hybrid DFT (HSE06) gives arsenic at the phosphorus position in ordered Mg0.5Hg0.5SnP2 (#82) (substituted fraction x = 1/16) a theoretical widest gap in the density of states around E_F of 1.260 eV and a theoretical gap between the highest occupied and lowest unoccupied levels of 1.260 eV.
hybrid DFT (HSE06) gives Mn substituting for Bi in rhombohedral BiFeO3 (R3c) (1 in 6) a theoretical widest gap in the density of states around E_F of 1.764 eV, a theoretical gap between the highest occupied and lowest unoccupied levels of 0.000 eV, a net magnetic moment of the simulation cell (spin only) of 4 μB and a largest local spin magnetic moment μ_spin of 4.138 μB.
DFT (PBEsol) gives AlBiO6Sr2 (#87) a theoretical widest gap in the density of states around E_F of 2.498 eV and a theoretical gap between the highest occupied and lowest unoccupied levels of 0.995 eV.
BLYP gives rubidium at the barium position in Ruddlesden-Popper Ba2O4Zr (substituted fraction x = 1/10) a theoretical widest gap in the density of states around E_F of 3.183 eV and a theoretical gap between the highest occupied and lowest unoccupied levels of 0.000 eV.
DFT (r2SCAN) predicts that gallium at the lead position in O3PbRb2 (#62) (substituted fraction x = 1/4) has a theoretical widest gap in the density of states around E_F of 1.557 eV and a theoretical gap between the highest occupied and lowest unoccupied levels of 0.058 eV.
r2SCAN+rVV10 predicts that cobalt at the iron position in Fe2O5Ti (#15) (substituted fraction x = 1/8) has a theoretical widest gap in the density of states around E_F of 0.754 eV and a theoretical gap between the highest occupied and lowest unoccupied levels of 0.754 eV. Experimentally, Fe2O5Ti (Cmcm) has a band gap of 2.2 eV (n-type).
r2SCANh predicts that ZrTiSi2O8 (Cm) has a theoretical widest gap in the density of states around E_F of 4.445 eV and a theoretical gap between the highest occupied and lowest unoccupied levels of 4.445 eV.
mBJ gives selenium at the sulfur position (next to 3 Ba, 2 Ca and 1 Sr) in ordered Ba0.5Sr0.25Ca0.25S (#10) (25% Se-doped) a theoretical widest gap in the density of states around E_F of 3.161 eV and a theoretical gap between the highest occupied and lowest unoccupied levels of 3.161 eV.
hybrid DFT (HSE06) gives carbon at the oxygen position (site 1 of 4) in LaO4Ta (#36) (6.25% C-doped) a theoretical widest gap in the density of states around E_F of 2.411 eV, a theoretical gap between the highest occupied and lowest unoccupied levels of 2.411 eV, a net magnetic moment of the simulation cell (spin only) of 2 μB and a largest local spin magnetic moment μ_spin of 1.071 μB.
optPBE-vdW predicts that tin at the germanium position (site 2 of 2) in Co2Ge3O8 (#12) (substituted fraction x = 1/6) has a theoretical widest gap in the density of states around E_F of 0.455 eV and a theoretical gap between the highest occupied and lowest unoccupied levels of 0.455 eV.
RS-DDH gives Ba2LaNbO6 (#12) a theoretical widest gap in the density of states around E_F of 5.123 eV and a theoretical gap between the highest occupied and lowest unoccupied levels of 5.123 eV.
r2SCAN+rVV10 gives FeKO6Ti2 (#15) (remark: not the ground state) a theoretical widest gap in the density of states around E_F of 2.155 eV and a theoretical gap between the highest occupied and lowest unoccupied levels of 2.155 eV.
hybrid DFT (HSE06) predicts that C2MgMnO6 (#148) has a theoretical widest gap in the density of states around E_F of 5.450 eV, a theoretical gap between the highest occupied and lowest unoccupied levels of 5.450 eV and a largest local spin magnetic moment μ_spin of 4.495 μB.
hybrid DFT (HSE06) gives iodine at the bromine position in Br6Cs2TiTl (#139) (substituted fraction x = 1/18) (remark: doubtful) a theoretical widest gap in the density of states around E_F of 2.445 eV.
hybrid DFT (HSE06) predicts that Zn2SSe (Pm) has a theoretical widest gap in the density of states around E_F of 2.672 eV and a theoretical gap between the highest occupied and lowest unoccupied levels of 2.672 eV.
DD-RSH-CAM predicts that phosphorus at the oxygen position in ClH2LiO (#51) (substituted fraction x = 1/8) (remark: doubtful) has a theoretical widest gap in the density of states around E_F of 5.006 eV.
DFT (r2SCAN) predicts that chromium at the bismuth position in Bi2MgO6 (#136) (substituted fraction x = 1/8) has a theoretical widest gap in the density of states around E_F of 0.308 eV and a theoretical gap between the highest occupied and lowest unoccupied levels of 0.308 eV. In the lab, undoped Bi2MgO6 (trirutile, P42/mnm) shows a band gap of 1.66 eV (powder, UV-Vis diffuse reflectance).
hybrid DFT (HSE06) predicts that sodium at the vanadium position in SeV (#63) (substituted fraction x = 1/16) (remark: doubtful: the moment doesn't fit the electron count, so bands are partly filled on this k-mesh) has a theoretical widest gap in the density of states around E_F of 2.100 eV, a theoretical gap between the highest occupied and lowest unoccupied levels of 0.000 eV, a net magnetic moment of the simulation cell (spin only) of 2.25 μB and a largest local spin magnetic moment μ_spin of 2.565 μB.
hybrid DFT (HSE06) gives silver at the titanium position in Ruddlesden–Popper O7Sr3Ti2 (#139) (25% Ag-doped) (remark: doubtful: a missing or small moment may come from starting with too little spin, or none) a theoretical widest gap in the density of states around E_F of 1.183 eV, a theoretical gap between the highest occupied and lowest unoccupied levels of 0.000 eV, a net magnetic moment of the simulation cell (spin only) of 0.000 μB and a largest local spin magnetic moment μ_spin of 0.001 μB. In the lab, undoped O7Sr3Ti2 (I4/mmm) shows an optical gap of 3.22 eV (taken as an indirect gap, at an unstated temperature, by photocurrent spectroscopy).
r2SCANh predicts that a neutral oxygen vacancy (2-fold site) in O3TiZn (#2) (supercell of 30 atoms) has a theoretical widest gap in the density of states around E_F of 3.160 eV and a theoretical gap between the highest occupied and lowest unoccupied levels of 3.160 eV. When undoped O3TiZn (R-3) is measured, the band gap is 3.1 eV.
hybrid DFT (HSE06) predicts that a neutral S vacancy (site 6 of 6) in Mg3Cd5S6Se2 (Cm) (32-atom cell) has a theoretical widest gap in the density of states around E_F of 2.111 eV and a theoretical gap between the highest occupied and lowest unoccupied levels of 2.111 eV.
HSE03 predicts that Sr4AuN2I (R-3m) has a theoretical widest gap in the density of states around E_F of 1.335 eV and a theoretical gap between the highest occupied and lowest unoccupied levels of 1.335 eV.
DFT (r2SCAN) gives a neutral titanium vacancy in C5Si4Ti (#82) (supercell of 40 atoms) (remark: doubtful) a theoretical widest gap in the density of states around E_F of 0.792 eV.
hybrid DFT (HSE06) predicts that ordered In0.25Ga0.75Sb (#6) has a theoretical widest gap in the density of states around E_F of 0.315 eV and a theoretical gap between the highest occupied and lowest unoccupied levels of 0.315 eV. In the lab, In0.25Ga0.75Sb (alloy, F-43m) shows a band gap of 0.5 eV (polycrystal, 300 K, electrical and optical).
rMS-RPBEl predicts that a neutral selenium vacancy (next to 1 Cd, 1 Hg and 2 Zn) in Cd3HgSe6Zn2 (#8) (supercell of 36 atoms) has a theoretical widest gap in the density of states around E_F of 1.245 eV and a theoretical gap between the highest occupied and lowest unoccupied levels of 1.245 eV.
DFT (PBEsol) gives ordered Mg0.5Cd0.5S0.25Te0.75 (#6) a theoretical widest gap in the density of states around E_F of 0.899 eV and a theoretical gap between the highest occupied and lowest unoccupied levels of 0.899 eV.
HISS predicts that arsenic at the oxygen position (next to 2 Cd and 2 Zn) in ordered Cd0.2Zn0.8O (#44) (substituted fraction x = 1/15) has a theoretical widest gap in the density of states around E_F of 1.502 eV, a theoretical gap between the highest occupied and lowest unoccupied levels of 1.502 eV, a net magnetic moment of the simulation cell (spin only) of 1 μB and a largest local spin magnetic moment μ_spin of 0.362 μB.
DFT (PBEsol) gives BaMg2S3 (#71) a theoretical widest gap in the density of states around E_F of 1.817 eV and a theoretical gap between the highest occupied and lowest unoccupied levels of 1.817 eV.
mBEEF predicts that a neutral thallium vacancy in Bi2Cl7Tl (#2) (supercell of 40 atoms) has a theoretical widest gap in the density of states around E_F of 2.633 eV and a theoretical gap between the highest occupied and lowest unoccupied levels of 0.405 eV.
hybrid DFT (HSE06) gives selenium at the sulfur position (site 3 of 4) in RbS2Sb (#2) (substituted fraction x = 1/16) a theoretical widest gap in the density of states around E_F of 2.744 eV and a theoretical gap between the highest occupied and lowest unoccupied levels of 2.744 eV.
hybrid DFT (HSE06) predicts that lead at the magnesium position (site 1 of 2) in clinopyroxene GeMgO3 (#15) (12.5% Pb-doped) has a theoretical widest gap in the density of states around E_F of 3.191 eV and a theoretical gap between the highest occupied and lowest unoccupied levels of 3.191 eV. Measurements on undoped GeMgO3 (Pbca) find an optical gap of 5.68 eV (polycrystal, 295 K, diffuse reflectance).
DFT (r2SCAN) gives Sr substituting for Ti in anatase TiO2 (I41/amd) (1 in 10) (remark: doubtful: the cell's symmetry or starting geometry may have kept it from a lower structure) a theoretical widest gap in the density of states around E_F of 2.259 eV and a theoretical gap between the highest occupied and lowest unoccupied levels of 2.259 eV. Measurements on undoped TiO2 (anatase, I41/amd) find a band gap of 3.2 eV.